First-principles data

Within rev-vdW-DF2, hexagonal BN (+3% equibiaxial strain in (0001)) is found to have an average volume per atom of 9.5 Å³ per atom. As measured, unstrained BN (P63/mmc) has a volume of 9.04 Å³/atom (diffraction).
Within HSE06@PBE, tetragonal Cs₅Sr₂As₃ [#139] (-0.75% equibiaxial strain in (100)) is found to have a computed minimum vertical band gap of 0.726 eV.
rhombohedral ScLa₂InO₆ [#146] was studied in MACE-MPA-0 (machine-learned potential), where its c44 equals 54.84 GPa, its Poisson's ratio (Hill) equals 0.267, its polycrystalline longitudinal sound velocity equals 5.245 km/s, its aggregate shear-wave velocity VS equals 2.957 km/s and its Debye temperature from elastic constants equals 403.8 K.
Within r2SCAN, trigonal WVSeTe₃ [#156] (+1.2% equibiaxial strain in (0001)) is found to have a magnetic moment of 0.16 μ_B/atom.
rhombohedral VTiCN [#160] (-1.2% uniaxial deformation along [0001]) was studied in GFN1-xTB (tight binding), where its average volume per atom equals 8.7 Å³ per atom.
rhombohedral LuIn₃O₆ [#146] was studied in SevenNet-0+D3(BJ) (machine-learned potential), where its polycrystalline shear modulus in the Voigt-Reuss-Hill approximation equals 56.16 GPa, its aggregate Young's modulus Y (VRH) equals 150.4 GPa, its c11 equals 254.3 GPa, its c12 equals 142.4 GPa, its c13 equals 110.5 GPa and its c33 equals 191.1 GPa.
trigonal BaCd₂P₂ [#164] (-1.6% equibiaxial strain in (0001)) was studied in HSE06@PBE, where its computed band gap equals 1.40 eV. As measured, unstrained BaCd2P2 (P-3m1) has a band gap of 1.46 eV (powder, photoluminescence).
Within PBE+D3(BJ), monoclinic BiSbSe₂Te [#12] (-3% uniaxial deformation along [001]) is found to have an average volume per atom of 28.7 Å³ per atom.
Within HSE06, cubic KSbO₃ [#227] is found to have a computed band gap of 3.08 eV.
rock-salt LuSe was studied in PBE, where its D(E) averaged from about 0.2 eV below to about 0.2 eV above EF equals 0.492 states/eV per atom, its average electron speed at the Fermi level equals 8.352 10⁵ m/s, its polycrystalline shear modulus in the Voigt-Reuss-Hill approximation equals 22.14 GPa, its aggregate Young's modulus Y (VRH) equals 61.01 GPa, its c11 equals 207.3 GPa and its c12 equals 21.42 GPa.
Within PBE, trigonal AuAg₂Sb₂ [#164] (at 2 GPa) is found to have an average volume per atom of 21.5 Å³ per atom.
HgZnS2 [Cm] (+1.6% biaxial strain in the (001) plane) was studied in PBE, where its computed band gap equals 0.43 eV.
Within PBE, hexagonal HfTaNb₂C₄ [#187] (-1.5% uniaxial deformation along [0001]) is found to have a D(E) averaged from about 0.2 eV below to about 0.2 eV above EF of 0.313 states/eV per atom, a strain energy per atom of 5.537 meV/atom and a uniaxial stress (tension positive) of -8.852 GPa.
trigonal AlBNP [#156] (-1% equibiaxial strain in (0001)) was studied in PBE, where its average volume per atom equals 11.4 Å³ per atom.
Within PBEsol0, GaScO3 [R32] (on the lattice of GaAlO3) is found to have a computed band gap of 7.44 eV.
orthorhombic ordered Mg₀.₃₇₅Cd₀.₂₅Zn₀.₃₇₅S [#35] (in the unit cell of Mg₃Cd₂Zn₃Se₈) was studied in PBE0@PBE, where its computed minimum vertical band gap equals 3.359 eV.